DFT results

Calculations on tetragonal WTeCrMoSe₁₂ in P4 with PET-OMAD-S (machine-learned potential) (remark: without LO-TO splitting) yield a highest-frequency Γ mode without LO–TO splitting of 441 cm-1.

Experimentally, unstrained GaSe0.5S0.5 (alloy, layered hexagonal, P63/mmc) has a highest zone-centre phonon of 340 cm⁻¹ (Raman spectroscopy). Calculations on Ga2SeS in P63mc (+2% uniaxial strain along [1-100], other dimensions held) with PBE+D3(BJ) (remark: without LO-TO splitting) yield a highest-frequency Γ mode without LO–TO splitting of 328 cm-1.

Calculations on rock-salt TiN in Fm-3m with PET-OMAD-S (machine-learned potential) (remark: without LO-TO splitting) yield a highest-frequency Γ mode without LO–TO splitting of 534 cm-1.

Calculations on tetragonal ZnSnO₂ in P4mm with LDA (remark: without LO-TO splitting) yield a highest-frequency Γ mode without LO–TO splitting of 548 cm-1.

Calculations on AlCu2GaO4 in P-3m1 with PBEsol (remark: without LO-TO splitting) yield a highest-frequency Γ mode without LO–TO splitting of 775 cm-1.

With MACE-MPA-0 (machine-learned potential), we obtain for La2Ni8GaCu in P-6m2 (remark: without LO-TO splitting) a highest-frequency Γ mode without LO–TO splitting of 276 cm-1.

With MACE-MPA-0 (machine-learned potential), we obtain for orthorhombic Ta₄RhAl₁₁ in C222 (remark: without LO-TO splitting) a highest-frequency Γ mode without LO–TO splitting of 376 cm-1.

In experiments on MgSiO3 (R-3), the highest zone-centre phonon is 802 cm⁻¹ (powder, 293 K, Raman spectroscopy). Calculations on monoclinic MgSiO₃ in C2/m with MACE-MPA-0 (machine-learned potential) (remark: without LO-TO splitting) yield a highest-frequency Γ mode without LO–TO splitting of 951 cm-1.

With r2SCAN+rVV10, we obtain for hexagonal WMoS₂Te₂ in P-6m2 (remark: without LO-TO splitting) a highest-frequency Γ mode without LO–TO splitting of 406 cm-1.

With rigid-ion Morse (force field), we obtain for orthorhombic Mg₃ZnO₄ in Cmmm (under biaxial strain of -3% in the (001) plane, other dimensions fixed) (remark: without LO-TO splitting) a highest-frequency Γ mode without LO–TO splitting of 765 cm-1.

With PBE, we obtain for cubic NdS in Fm-3m (remark: without LO-TO splitting) a highest-frequency Γ mode without LO–TO splitting of 242 cm-1.

Calculations on a 2D sheet of WMoS₂Se₂ (+3.2% uniaxial strain along the shortest lattice vector, other dimensions fixed) with PBE (remark: without LO-TO splitting) yield a highest-frequency Γ mode without LO–TO splitting of 393 cm-1.

With RPBE, we obtain for tetragonal C₃Si in P-4m2 (+1% equibiaxial strain in (001)) (remark: without LO-TO splitting) a highest-frequency Γ mode without LO–TO splitting of 1015 cm-1.

With PET-OMAD-S (machine-learned potential), we obtain for HfWTi2Si4 in Pm (remark: without LO-TO splitting) a highest-frequency Γ mode without LO–TO splitting of 439 cm-1.

Calculations on BaSrHf2O6 in Imm2 with MACE-MPA-0+D3(BJ) (machine-learned potential) (remark: without LO-TO splitting) yield a highest-frequency Γ mode without LO–TO splitting of 786 cm-1.

With PET-MAD-S 1.6 (machine-learned potential), we obtain for SiGeO4 in I41md (remark: without LO-TO splitting) a highest-frequency Γ mode without LO–TO splitting of 897 cm-1.

Calculations on W2MoN3 in P-6m2 with PBEsol (remark: without LO-TO splitting) yield a highest-frequency Γ mode without LO–TO splitting of 503 cm-1.

Calculations on orthorhombic Ta₂Mo₃Co₃ in Amm2 with PET-OMat-S (machine-learned potential) (remark: without LO-TO splitting) yield a highest-frequency Γ mode without LO–TO splitting of 246 cm-1.

With MACE-MPA-0 (machine-learned potential), we obtain for cubic SnSrTi₂O₆ in Fm-3m (remark: without LO-TO splitting) a highest-frequency Γ mode without LO–TO splitting of 797 cm-1.

With MACE-MPA-0 (machine-learned potential), we obtain for Heusler YAu₂In in Fm-3m (remark: without LO-TO splitting) a highest-frequency Γ mode without LO–TO splitting of 129 cm-1.

Calculations on cubic WFe₂Al in Fm-3m with PBE (remark: not the ground state; without LO-TO splitting) yield a highest-frequency Γ mode without LO–TO splitting of 340 cm-1.

Calculations on trigonal AgAlTe₂ in P-3m1 (-1.5% equibiaxial strain in (0001)) with PBEsol (remark: without LO-TO splitting) yield a highest-frequency Γ mode without LO–TO splitting of 282 cm-1.

Calculations on orthorhombic TiSi in Cmmm (-2.4% equibiaxial strain in (100)) with PBEsol (remark: without LO-TO splitting) yield a highest-frequency Γ mode without LO–TO splitting of 385 cm-1.

As measured, Ge3Si7 (alloy, Fd-3m) has a highest zone-centre phonon of 499 cm⁻¹ (film, Raman). With Tersoff (force field), we obtain for Ge3Si7 in Cm (remark: without LO-TO splitting) a highest-frequency Γ mode without LO–TO splitting of 523 cm-1.

With SevenNet-0 (machine-learned potential), we obtain for tetragonal Sr₂LaNbO₆ in P4/mmm (remark: without LO-TO splitting) a highest-frequency Γ mode without LO–TO splitting of 744 cm-1.

With PET-OMat-S (machine-learned potential), we obtain for ScBi2BO6 in R3 (remark: without LO-TO splitting) a highest-frequency Γ mode without LO–TO splitting of 1088 cm-1.

When SiO2 (P42/mnm) is measured, the highest zone-centre phonon is 966.2 cm⁻¹ (Raman). With PBE, we obtain for beta-cristobalite SiO₂ in I-42d (remark: without LO-TO splitting) a highest-frequency Γ mode without LO–TO splitting of 1102 cm-1.

Calculations on orthorhombic AuAlF₄ in Cmmm with SevenNet-0+D3(BJ) (machine-learned potential) (remark: without LO-TO splitting) yield a highest-frequency Γ mode without LO–TO splitting of 591 cm-1.

With PET-MAD-S 1.6 (machine-learned potential), we obtain for L10 TiGa (-1.2% equibiaxial strain in (001)) (remark: without LO-TO splitting) a highest-frequency Γ mode without LO–TO splitting of 271 cm-1.

With r2SCAN, we obtain for monoclinic Sn₃Si₂GeO₁₂ in P2 (at 5 GPa) (remark: without LO-TO splitting) a highest-frequency Γ mode without LO–TO splitting of 1047 cm-1.

As measured, MgTiO3 (R-3) has a highest zone-centre phonon of 714 cm⁻¹ (powder, 293 K, Raman spectroscopy). With PBE+U, we obtain for MgTiO3 in Pm-3m (remark: without LO-TO splitting) a highest-frequency Γ mode without LO–TO splitting of 621 cm-1.

Measurements on CdS (F-43m) find a highest zone-centre phonon of 246 cm⁻¹ (film, 4.1 nm, 100 K, in situ resonant Raman). With MACE-MPA-0 (machine-learned potential), we obtain for hexagonal CdS in P6₃mc (lattice parameters set to CdSe values) (remark: without LO-TO splitting) a highest-frequency Γ mode without LO–TO splitting of 227 cm-1.